First-principles data

## SnC2O6 (space group C2, monoclinic)
PBEsol results
density: 4.456 g cm⁻³
mean nearest-neighbour distance: 1.446 Å
lattice constant a: 8.639 Å
lattice parameter b: 4.081 Å
unit-cell edge length c: 5.048 Å
β angle of the conventional unit cell: 91.21 degrees

## Ti3Hf4N7 (space group R-3m, rhombohedral), +4.5% uniaxial strain along [0001], other dimensions held
PBEsol results
density of states N(E) averaged over approximately EF ± 0.4 eV: 0.367 states/eV per atom
energy difference ΔE with respect to the unstrained lattice: 29.64 meV per atom
stress along the uniaxial loading direction (positive for tension): 19.31 GPa

## Al13Mn4Si4 (space group F-43m, cubic)
PBE results
largest atomic spin magnetic moment: 0.410 μ_B

## AlMgZr4C2 (space group P-6m2, hexagonal)
PET-OMat-S (machine-learned potential) results
bulk modulus B: 96 GPa

## anatase HfO2
LDA results
remark: without LO-TO splitting
ω_max(Γ): 671 cm⁻¹
expt.: HfO2 (P21/c): highest zone-centre phonon 773 cm⁻¹ (Raman scattering)

## hexagonal BN, +1% biaxial strain in the (0001) plane, other dimensions held
HSE06@PBE results
calculated min. direct gap: 4.763 eV
expt.: BN (hexagonal (h-BN), P63/mmc): smallest direct gap 6.45 eV (film, doped, 300 K, photocurrent excitation spectroscopy)

## AlGa2N3 (space group Immm, orthorhombic), -0.5% uniaxial strain along [001]
r2SCAN results
harmonic average of the effective mass of holes over crystal directions: 0.580 m_e
energy difference ΔE with respect to the unstrained lattice: 0.352 meV per atom
stress along the uniaxial loading direction (positive for tension): -2.323 GPa

## Al2Y (space group Fd-3m, cubic), +1% biaxial strain in the (001) plane, other dimensions held
PET-MAD-S 1.6 (machine-learned potential) results
remark: without LO-TO splitting
ω_max(Γ): 350 cm⁻¹